Computed values

Hf2ReGa in P4/mmm by DFT (r2SCAN) → atomic volume 17.8 Å3/atom
CaMg8Cu4 in I4/mmm by r2SCAN+rVV10 → atomic volume 18.5 Å3/atom
Y3InN2 in P63/mmc by DFT (r2SCAN) → atomic volume 18.9 Å3/atom
Ba2CaTeO6 in Fm-3m by DFT (r2SCAN) → atomic volume 14.8 Å3/atom
FeB-type TiB by DFT (r2SCAN) → atomic volume 10.6 Å3/atom; vs measured: volume 10.67 Å³/atom (diffraction)
YCu3Ni4O12 in Im-3 by DFT (r2SCAN) → atomic volume 9.2 Å3/atom
B2 TiCo by DFT (r2SCAN) → atomic volume 13.3 Å3/atom
MgGa5 in P6/mmm by r2SCAN+rVV10 → atomic volume 19.2 Å3/atom
Tb2FeC4 in Ibam by DFT (r2SCAN) → atomic volume 13.0 Å3/atom
BaSiO3 in P212121 by hybrid DFT (HSE06) → atomic volume 16.2 Å3/atom
CaIrSn in Pnma by DFT (r2SCAN) → atomic volume 21.7 Å3/atom
MgCr2S4 in C2/m by DFT (r2SCAN) → atomic volume 17.8 Å3/atom
PmTiNbO6 in P312 by hybrid DFT (HSE06) → atomic volume 12.9 Å3/atom
Ag7BiCr8Zr8S32 in Fmm2 by DFT (r2SCAN) → atomic volume 20.9 Å3/atom
Mn8Co in I4/mmm by DFT (r2SCAN) → atomic volume 14.0 Å3/atom
BiInO2 in R-3m by r2SCAN+rVV10 → atomic volume 16.6 Å3/atom
ScNiCu in Cmcm by DFT (r2SCAN) → atomic volume 14.5 Å3/atom
YNi3ZnAl in P-62m by DFT (r2SCAN) → atomic volume 14.6 Å3/atom
TiNi3Al2 in P-3m1 by r2SCAN+rVV10 → atomic volume 12.2 Å3/atom
monoclinic Li2ZrO3 by hybrid DFT (HSE06) → atomic volume 10.1 Å3/atom
ordered InSe0.5S0.5 in P3m1 by optB86b-vdW → atomic volume 32.4 Å3/atom
SmCo9Si2 in I41/amd by DFT (r2SCAN) → atomic volume 12.4 Å3/atom; vs measured: volume 12.49 Å³/atom (diffraction)
Ag4Cd3Sn2Se9 in P1 by r2SCAN+rVV10 → atomic volume 27.7 Å3/atom
half-Heusler LiZnAs by hybrid DFT (HSE06) → atomic volume 17.4 Å3/atom